Simulation summary

AgBiGa4Ni3Rh2 (space group Cmcm, orthorhombic) by r2SCAN => calculated E_gap 0.00 eV
Cs8Fe8Ge15O48Sn (space group P1, triclinic) by r2SCAN+U => calculated E_gap 3.52 eV
BST 50/50 (space group R3m, rhombohedral) by HSE06 => calculated E_gap 3.73 eV; vs measured: BaSrTi2O6 (alloy, Pm-3m): band gap 3.46 eV (film, optical absorption edge)
H5Mo2N8O2Re3 (space group Cm, monoclinic) by HSE06 => calculated E_gap 0.94 eV